First-principles data

With HSE06, we obtain for PdSnTeSe3 (P21) (ε_[010] = +2%, uniaxial) a calculated band gap Eg of 0.34 eV.

With MACE-MPA-0 (machine-learned potential), we obtain for β-MnO2 (P42/mnm) ((001) plane strained biaxially by +1.5%) an energy difference ΔE with respect to the unstrained lattice of 3.374 meV per atom and a mean in-plane stress σ∥ (positive = tensile) of 3.550 GPa.

With HSE06, we obtain for CuAl2O4 (Fd-3m) (ε_[001] = +1%, uniaxial) a largest local spin magnetic moment μ_spin of 0.772 μ_B.

With r2SCAN, we obtain for MgCo2Pd9 (I4/mmm) a DOS within ~0.4 eV of EF of 0.917 states/eV per atom, a spin polarization near EF of -33.75 % and a largest local spin magnetic moment μ_spin of 2.309 μ_B.

With AM05, we obtain for MgCdSe2 (P-4m2) a mean atomic volume of 27.5 Å^3/atom.

Calculations on CdS (R3m) (at a pressure of 1.5 GPa) with r²SCAN+SOC yield a calculated band gap Eg of 1.63 eV. Experimentally, CdS (P63mc) at ambient pressure has a band gap of 2.42 eV (bulk).

With LDA, we obtain for ZnMnAsO (P4/nmm) (spins up-up-down-down) a net magnetization of 0.00 μ_B/atom.

With BLYP, we obtain for CsInBiH (P3m1) ((0001) plane strained biaxially by -2%) an energy difference ΔE with respect to the unstrained lattice of 4.184 meV per atom and a mean in-plane stress σ∥ (positive = tensile) of -0.901 GPa.

Calculations on ScBN2 (Aem2) with rSCAN yield a DOS within ~0.2 eV of EF of 0.030 states/eV per atom.

With r2SCAN, we obtain for MoMnNi6 (P-6m2) a calculated density of 9.190 g cm⁻³, a mean nearest-neighbour distance of 2.484 angstrom, a lattice constant a of 5.050 angstrom, a unit-cell edge length c of 4.116 angstrom and a mean Ni-site bond distance (CN = 12) of 2.520 angstrom.

With LDA, we obtain for Fe6AlSi (P4/mmm) a DOS within ~0.2 eV of EF of 0.619 states/eV per atom, a spin polarization near EF of -62.33 % and a largest local spin magnetic moment μ_spin of 2.296 μ_B.

With PET-OMat-S (machine-learned potential), we obtain for C40 TiSi2 a mean atomic volume of 14.1 Å^3/atom. In experiments on TiSi2 (Fddd), the volume is 14.14 Å³/atom (diffraction).

Calculations on Li2CdTe2 (P21/m) (at a pressure of 0.5 GPa) with r2SCAN yield a longest Te–X distance (X = first-shell neighbor) of 3.530 angstrom and a ΔV/V of -2.770 %.

With PET-OMat-S (machine-learned potential), we obtain for Co2CuSi2 (R3m) a G_Hill of 46.20 GPa, a Hill-averaged Young's modulus of 127.3 GPa, an elastic stiffness coefficient c11 of 336.1 GPa, an elastic stiffness coefficient c12 of 184.4 GPa, an elastic stiffness coefficient c13 of 92.50 GPa and an elastic stiffness coefficient c33 of 224.8 GPa.

With PBEsol, we obtain for Ca2HFBr2 (P-4m2) (remark: doubtful: it relaxed to a cell whose proportions differ from the given one's by over 8%) a static εr of 8.4.

Calculations on In3GaP3Sb (Amm2) with PBEsol (remark: doubtful: the gap is so narrow that the bands may be crossed or inverted) yield a calculated direct band gap of 0.130 eV.

With MACE-MPA-0 (machine-learned potential), we obtain for V5S8 (C2/m) (+1% biaxial strain in the (100) plane) a mean atomic volume of 16.6 Å^3/atom.

Calculations on Cd2Fe2Ge2N (C2/m) with r2SCAN yield a DOS within ~0.2 eV of EF of 0.428 states/eV per atom.

Calculations on Ni3Te4 (R-3m) (in the Ni3Se4 lattice) with vdW-DF2 yield a DOS within ~0.2 eV of EF of 0.525 states/eV per atom.

With HSE06, we obtain for GaBP2 (P3m1) a calculated direct band gap of 1.237 eV.

With rVV10, we obtain for TiZrVTe6 (Cm) ((001) plane strained biaxially by +0.8%) a net magnetization of 0.18 μ_B/atom.

Calculations on BaCaAl2O5 (Cm) with PBEsol yield an electron effective mass of 0.45 m₀.

Calculations on IrCuO4 (Cmmm) with HSE12s yield a largest local spin magnetic moment μ_spin of 0.861 μ_B.

With PBEsol, we obtain for Ba2LiAg3Sn4 (P-4m2) a DOS within ~0.2 eV of EF of 0.539 states/eV per atom.